Calculations on rutile zinc fluoride (P4_2/mnm, #136) (+1.6% axial strain along [100] at fixed cross-section) with MACE-MPA-0+D3(BJ) (machine-learned potential) yield a strain energy of 1.183 meV/atom and a σ_uniaxial (tensile > 0) of 1.928 GPa.
Calculations on YTaO4 (I-4m2) with LDA yield a volume of 14 Å³/atom. Experiment gives YTaO4 (P2/c) a volume of 12.22 Å³/atom (diffraction).
Calculations on MgZnGe2O6 (R3) with BLYP yield a formation enthalpy of -1.8 eV atom⁻¹.
With PBE, we obtain for YScAlInN4 (Cm, #8) (uniaxially strained by +2.4% along [001]) (remark: doubtful) a hole effective mass (harmonic mean over directions) of 0.484 m₀.
With PBE+D3, we obtain for SnCuO2 (P4/nmm) an electronic DOS in a window of about ±0.2 eV centered on the Fermi energy of 0.366 states/eV per atom.
Calculations on Na2In2GeS6 (Cc, #9) (+2.25% axial strain along [100] at fixed cross-section) with mBJ yield a calculated Eg^dir of 3.425 eV. In the lab, unstrained Na2In2GeS6 (Cc) shows a band gap of 3.17 eV (powder, 298 K, UV-vis diffuse reflectance).
Calculations on TaMo2ReS8 (Pmm2, #25) (+2% (010) biaxial strain) with PBE+D3(BJ) (remark: doubtful) yield an electron effective mass m* of 1.06 m₀.
With PW91, we obtain for silica (C2/c, #15) (uniaxially strained by +0.8% along [001]) an electron effective mass m* of 0.55 m₀. As measured, SiO2 (amorphous) has an electron mass of 0.5 m_e (film, tunnelling effective mass, thermally grown thin oxide, Fowler-Nordheim tunnelling).
With r²SCAN0, we obtain for rhombohedral barium titanate a calculated band gap of 5.1 eV. In the lab, BaTiO3 (P4mm) shows a band gap of 3.4 eV (bulk).
Calculations on a sheet of CdI2 (+0.75% biaxial strain in its plane) with PBEsol yield a strain energy of 0.644 meV/atom and a mean in-plane 2D stress (positive = tensile) of 0.265 N/m.
With PBE+D3(BJ), we obtain for TaSnS4 (P2/m, #10) an electronic DOS in a window of about ±0.2 eV centered on the Fermi energy of 0.411 states/eV per atom.
Calculations on Mg2HgSeTe2 (I-4m2, #119) (+1.2% (001) biaxial strain) with PET-MAD-S 1.6 (machine-learned potential) yield a lowest optical phonon frequency at Γ (imaginary shown as negative) of 30.03 1/cm.